[HSE06+BSE] orthorhombic ScGa₂N₃ (space group Imm2, orthorhombic): refractive index at 589 nm including excitonic effects = 2.523
[SOGGA11] tetragonal TiNi₂Si₂ (space group P4/mbm, tetragonal): average volume per atom = 13.2 Å^3/atom
[DFT (PBEsol)] YCuSnSe3 (space group Ama2) (remark: doubtful): direction-averaged optical dielectric constant = 12.97, direction-averaged n(0) = 3.601
[HSE06 hybrid DFT] trigonal SrMoF₆ (space group P312, trigonal), +1.6% (11-20) biaxial strain: magnetization M = 0.25 μ_B/atom
[r2SCAN meta-GGA] tetragonal CaO (space group P4₂/mnm, tetragonal): average volume per atom = 18.3 Å^3/atom [observed: CaO (Fm-3m): volume 13.92 Å³/atom (300 K, diffraction)]
[PET-OMat-S (machine-learned potential)] hexagonal LiCo₆P₄ (space group P-6m2, hexagonal): average volume per atom = 11.2 Å^3/atom
[rVV10] orthorhombic ordered Si₀.₅Ge₀.₅Cl₂ (space group Pmn2₁, orthorhombic), +3% (100) biaxial strain (remark: without LO-TO splitting): ω_max(Γ) = 569 cm⁻¹
[revTPSS] LaPd2Sb (space group R-3m): electronic density of states near the Fermi level (within about 0.2 eV) = 0.379 states/eV per atom, average band velocity magnitude at EF = 6.442 10⁵ m/s